DFT results

Within PBEsol, T′-La2PdO4 (No. 139) is found to have a volume of 14 Å³ per atom. As measured, it has a volume of 14.82 Å³/atom (diffraction).

orthorhombic TaVCSn (No. 25) was studied in PBE, where its volume equals 17 Å³ per atom.

Within LDA, trirutile nickel tantalate (treated as non-magnetic) is found to have a volume of 11 Å³ per atom. Experiment gives NiTa2O6 (P42/mnm) a volume of 11.33 Å³/atom (diffraction).

cubic hafnium oxide was studied in PBE, where its volume equals 11 Å³ per atom. Experimentally, HfO2 (Fm-3m) has a volume of 11.15 Å³/atom (diffraction).